Crystal & Symmetry & System & Method & Remark & Volume [Å³ per atom] & expt. \\
\hline
ordered In0.25Ga0.25Al0.5Sb & Pmm2 & - & PET-OMAD-S (machine-learned potential) & - & 30.2 & - \\
TiSi5N8 & I-4 & - & PBEsol & - & 10.1 & - \\
SbB5P6 & Amm2 & - & GFN1-xTB (tight binding) & - & 17.1 & - \\
Hg6S5Se & P3m1 & - & PET-MAD-S 1.6 (machine-learned potential) & - & 26.7 & - \\
Ge4SSeTe2 & Pm & Pm order with 17% unlike pairs & LDA & - & 22.7 & - \\
W2CoPt & Pmm2 & 4 GPa & r2SCAN & - & 14.0 & - \\
CuAu-type NaBi & - & - & r2SCAN & - & 28.4 & - \\
ordered Sn0.375Si0.625 & Cmm2 & +2% [100] uniaxial strain & LDA & - & 24.3 & - \\
ordered Sn0.5Ge0.5 & F222 & -1.2% isotropic strain within the (100) plane & PBEsol & - & 22.4 & - \\
C15 ZrV2 & - & - & r2SCAN & - & 16.6 & volume = 17.01 Å³/atom (diffraction) \\
ReRu3 & P63/mmc & +0.75% isotropic strain within the (10-10) plane & PBEsol & - & 13.7 & - \\
ordered ScGa0.5Al0.5Se3 & Cm & - & SevenNet-l3i5+D3(BJ) (machine-learned potential) & - & 22.7 & - \\
Nb2CN & Pmm2 & -2% isotropic strain within the (100) plane & PBE & - & 10.9 & - \\
MgZnSe2 & R-3m & - & LDA & - & 18.7 & - \\
CsAuBr2Cl & Cm & - & SevenNet-l3i5 (machine-learned potential) & - & 35.0 & - \\
Ba2PbGeF12 & C2/m & -1.5% [010] uniaxial strain & PW91 & - & 15.5 & - \\
W2GeSi3 & Amm2 & -2% uniaxial strain along [100] & MACE-MPA-0 (machine-learned potential) & - & 13.7 & - \\
RhAl3 & Pm-3m & +1% [111] uniaxial strain & PBEsol & - & 14.3 & - \\
SrTiO2Se & Pmm2 & - & LDA & doubtful & 16.7 & - \\
In6P5As & C222 & -2.4% isotropic strain within the (001) plane & PBEsol & - & 25.3 & - \\
Li4Cu2Fe2O7 & C2/c & - & PBE+U & - & 9.7 & - \\
CaF2 & Fm-3m & - & r²SCAN+rVV10 & - & 13.2 & volume = 13.59 Å³/atom (298 K, diffraction) \\
CsCl-type YRh & - & -0.75% [001] uniaxial strain & LDA & - & 18.9 & unstrained YRh (Pm-3m): volume = 19.77 Å³/atom (diffraction) \\
ordered Sn0.2Si0.8C & I-4 & - & PBE+D3 & - & 11.4 & - \\
HfTi3O8 & Cm & -0.5% biaxial strain in the (100) plane & MACE-MPA-0+D3(BJ) (machine-learned potential) & - & 12.7 & - \\
MgScAlO4 & R3m & -0.8% uniaxial strain along [11-20] & SevenNet-l3i5 (machine-learned potential) & - & 11.0 & - \\
TaW & R-3m & - & PET-OMat-S (machine-learned potential) & - & 17.6 & - \\
BAl3As4 & Amm2 & - & GFN1-xTB (tight binding) & - & 19.5 & - \\
SrSnO3 & Imma & -1.5% isotropic strain within the (001) plane & rigid-ion Morse (force field) & - & 13.1 & unstrained SrSnO3 (Pnma): volume = 13.07 Å³/atom (diffraction) \\
Ti4AlN3 & P63/mmc & +1% isotropic strain within the (0001) plane & PBEsol & - & 11.2 & unstrained Ti4AlN3 (P63/mmc): volume = 11.33 Å³/atom (diffraction) \\
NbTiCN & P3m1 & - & r2SCAN & - & 11.0 & - \\
ordered In0.4Ga0.6As & Imm2 & -0.8% isotropic strain within the (001) plane & LDA & - & 24.1 & - \\